Calculated properties

Within r2SCANh, PtSbAs (Pca2$_1$) is found to have a theoretical E$_g$ (direct) of 0.96 eV, a density of 10.72 g/cm³ and a formation energy ΔE$_{cp}$ relative to the most competing phases of 25 meV/atom.
Within DFT (r2SCAN), TlBaAlTa$_2$Si$_2$O$_{12}$ (P2$_1$2$_1$2$_1$) is found to have a density of 6.12 g/cm³, a formation energy ΔE$_{cp}$ relative to the most competing phases of 50 meV/atom and an atomization energy per atom of 6.53 eV/atom.
NiSnO3 (R3c) (temperature: 300) was studied in r2SCAN+U, where its relative weight of four-phonon processes in the scattering of heat-conducting phonons at 300 K (r2SCAN+U Boltzmann transport) equals 2.6 % and its phonon mean free path at 50% cumulative lattice thermal conductivity at 300 K (BTE, r2SCAN+U) equals 139.8 nm.
Within Boltzmann equation in the hybrid HSE06, antipolar orthorhombic hafnium oxide (temperature: 300) is found to have a HSE06-BTE ⟨κ$_l$⟩ at 300 K of 14.64 W/mK, a lattice thermal conductivity along the least conductive direction at 300 K (BTE, HSE06) of 13.49 W/mK, a κ$_L$ anisotropy (max/min) at 300 K from the HSE06 phonon BTE of 1.16, a HSE06 mean relative line width of the phonon modes at 300 K from the Peierls-Boltzmann equation of 1.41 % and an off-diagonal share of the lattice thermal conductivity at 300 K in an HSE06 BTE calculation of 3.52 %. Experimentally, HfO2 (phase not stated) has a thermal conductivity of 1.67 W/(m K) (311 K).
CdAu$_2$SnO$_4$ (cadmium gold tin oxide) (P2/m) was studied in r2SCAN+rVV10, where its magnetic moment per atom equals 0.00 Bohr magnetons per atom.
Within DFT (r2SCAN), In$_3$PS$_4$ (I$\bar{4}$3m) is found to have a density of 3.93 g/cm³ and an atomization energy per atom of 3.12 eV/atom.
Within HSEsol, TeSeO4 (Ima2) is found to have a theoretical E$_g$ (direct) of 4.37 eV, a bandgap calculated with spin–orbit coupling (SOC) of 4.08 eV, a density of 4.89 g/cm³ and a formation energy ΔE$_{cp}$ relative to the most competing phases of -17 meV/atom. Measurements on TeSeO4 (Cc) find a density of 4.927 g/cm³ (X-ray diffraction).
FeAu$_2$RhO$_4$ (iron gold rhodium oxide) (R$\bar{3}$m) was studied in r2SCAN+U, where its V/N equals 12.6 Å3/atom.
Within r2SCAN+rVV10, titanium pyrophosphate (Fdd2) is found to have a density of 2.92 g/cm³, a formation energy ΔE$_{cp}$ relative to the most competing phases of 99 meV/atom and an atomization energy per atom of 5.82 eV/atom. In the lab, TiP2O7 (cubic, Pa-3) shows a density of 3.106 g/cm³ (x-ray data).
TiNb$_4$O$_5$ (titanium niobium oxide) (P4/mmm) (spin-orbit: if heavy) was studied in anisotropic Eliashberg theory in r2SCAN, where its r2SCAN superconducting critical temperature from the anisotropic Eliashberg equations with any spin–orbit coupling (SOC) correction applied equals 1.2 K.
Within DD-RSH-CAM with spin-orbit coupling, CuBe$_2$GaTe$_4$ (copper beryllium gallium telluride) (I$\bar{4}$) is found to have a theoretical DD-RSH-CAM minimum direct gap minus fundamental gap of 0.28 eV.
CuGa$_3$P$_2$S$_2$ (Pm) was studied in hybrid DFT (HSE06), where its theoretical electronic band gap equals 1.11 eV.
Within phonons at Γ and the response to a field (r2SCAN+rVV10), SnP$_2$ (tin phosphide) (P$\bar{4}$2$_1$m) (temperature: 900, bands: hse06, carriers: holes, doping: 19) is found to have a total (electronic + ionic) dielectric constant passed to AMSET of 16.4 and a polar phonon effective energy ħω_eff of 31 meV.
Within DFT (LDA), CoTiTe (cobalt titanium telluride) (F$\bar{4}$3m) is found to have a formation enthalpy of -0.49 eV/atom.
BeAl2Se4 (P-42m) was studied in hybrid DFT (HSE06), where its theoretical electronic band gap equals 3.28 eV.
Within r2SCAN+rVV10, CsPbCu$_4$Br$_7$ (cesium lead copper bromide) (F$\bar{4}$3m) is found to have a magnetic moment per atom of 0.00 Bohr magnetons per atom.
Within r2SCAN+U, spinel Cu2GeO4 (I41/amd) is found to have a bulk modulus B of 122 GPa.
Within the Boltzmann equation for a metal (r2SCAN, scaled by Ziman's formula, with PBEsol's spin-orbit correction), Mg$_2$HfN$_2$ (magnesium hafnium nitride) (R$\bar{3}$m) (spin-orbit: if heavy) is found to have a Ziman resistivity ρ$_e$-ph at T = 77 K (r²SCAN plus SOC correction, if any) of 0.91 micro-ohm cm.
Tl$_2$TiTa$_2$WO$_{11}$ (C2/c) was studied in DFT (r2SCAN), where its formation enthalpy equals -2.57 eV/atom.
3R-LaCuO$_2$ was studied in DFT (r2SCAN), where its density equals 5.33 g/cm³ and its formation energy ΔE$_{cp}$ relative to the most competing phases equals 19 meV/atom.
La3AuIn2Se8 (I-42d) was studied in DFT (r2SCAN), where its formation enthalpy equals -1.46 eV/atom.
Within DFT (r2SCAN), LaThRu2As2O2 (P4mm) is found to have a formation enthalpy of -2.14 eV/atom.
The (21-31) surface of Rb6Bi2O (R-3) was studied in DFT (r2SCAN), where its surface formation energy equals 0.21 J/m^2.
Within r2SCAN+rVV10, DyTcB$_2$ (dysprosium technetium boride) (Pnma) is found to have a formation enthalpy of -0.65 eV/atom.
the Fe-Zn compound Fe$_3$Zn (Fm$\bar{3}$m) was studied in DFT (r2SCAN), where its formation enthalpy equals 0.04 eV/atom.
The (116) facet of Sc-Rh-In compound ScRh$_2$In (I4/mmm) was studied in DFT (r2SCAN), where its work function φ equals 3.98 eV.
monoclinic iron(III) niobate (P2/c) was studied in r2SCAN+U (remark: without LO-TO splitting), where its ω$_{max}$(Γ) equals 807 1/cm. As measured, it has a highest zone-centre phonon of 818 cm⁻¹ (monoclinic, ordered wolframite type, powder, Raman).
Within DFT (r2SCAN), the (0001) surface of SrBeSi (P63/mmc) is found to have a surface formation energy of 1.18 J/m^2.
Ga$_2$SnGe$_5$ (gallium tin germanide) (P$\bar{4}$2m) was studied in DFT (r2SCAN), where its formation enthalpy equals 0.09 eV/atom.
Within r2SCAN+U, V$_2$W$_2$O$_{11}$ (vanadium tungsten oxide) (P$\bar{1}$) (remark: without LO-TO splitting) is found to have an ω$_{max}$(Γ) of 1076 1/cm.
Within DFT (r2SCAN), K$_2$GaAlO$_4$ (potassium gallium aluminum oxide) (Pbca) is found to have a magnetic moment per atom of 0.00 Bohr magnetons per atom.
gallium (Pnnm) was studied in DFT (PBEsol), where its magnetic moment per atom equals 0.00 Bohr magnetons per atom.